We ran PBEsol on Co substituting for Ta in TaCr2 (Fd-3m) (1 in 8) and found that its ΔE_sub is 1.7 eV.

When Ta₃Cr (P4/mmm) is calculated with PBEsol, the volume per atom is 16 A^3/atom.

When cubic WO₃ is calculated with HSE06, the computed largest gap near EF is 1.622 eV and the computed HOMO-LUMO energy gap ΔEHL is 1.622 eV. Experimentally, WO3 (P21/c) has a band gap of 2.6 eV (bulk).

When Cd₄AsSe₂I(100) (I4̄2m) (film 6.2 angstroms in thickness) is calculated with LDA (remark: doubtful: it includes the strain energy of another functional's geometry), the surface energy σ is 0.4 J m⁻².

We ran r²SCAN on Hg3ZnTe4 (R3m) and found that its enthalpy of formation is -0.3 eV/atom.

We ran r²SCAN on IrCo₃Ni (Cm) and found that its aggregate compressional wave velocity VP is 5.708 km/s, its transverse elastic wave velocity in the polycrystal is 3.138 km/s and its Debye temperature ΘD from the average sound velocity is 457.9 K.

When a slab model of the (112̄0) surface of Pt₂Ag (approximately 12 Å thick, {110} in cubic notation, with lithium replacing the outermost silver) is calculated with optPBE-vdW, the N(E) within ~0.2 eV of EF is 1.126 states/eV per atom.

We ran HSE06 on Mg₃S₂Se(100) (Immm) (film 5.6 angstroms in thickness) and found that its surface energy σ is 1.0 J m⁻².

When PdCu₂Zn₃ (P4/mmm) is calculated with PET-OMat-S (machine-learned potential), the volume per atom is 14 A^3/atom.

We ran PBEsol+DMFT on CoCuIn₂ (P4/mmm) and found that its maximum long-time d-shell magnetic moment in the paramagnetic phase is 0.488 μ_B and its largest instantaneous d-electron local moment is 1.411 μ_B.

When PbSn₅Se₆ (C2/m) is calculated with mBEEF, the volume per atom is 28 A^3/atom.

When a neutral vacancy on the Ga sublattice (site 2 of 3) in InGa₃Al₃N₇ (R3m) (cell size N_atoms = 42) is calculated with r²SCAN, the mean outward relaxation of the nearest neighbours around the defect is 0.207 Å and the greatest distance moved by any host atom is 0.208 Å.

We ran r²SCAN on Ca₃SnO (P4/mmm) and found that its volume per atom is 23 A^3/atom. Measurements on Ca3SnO (Pm-3m) find a volume of 22.59 Å³/atom (diffraction).

When a (001) film of NiAu2 (about 13 Å thick, with Ag for the outermost Au) is calculated with BEEF-vdW, the work function is 4.4 eV.

We ran r2SCAN+rVV10 on As substituting for S in Ag2HgSnS2Se2 (Fmm2) (25% As) and found that its computed HOMO-LUMO energy gap ΔEHL is 0.000 eV.

When Mn replacing Cu in Rh₂CuAl (Fm3̄m) (1-in-8 replacement) is calculated with HSE06, the ΔE_sub is -1.4 eV.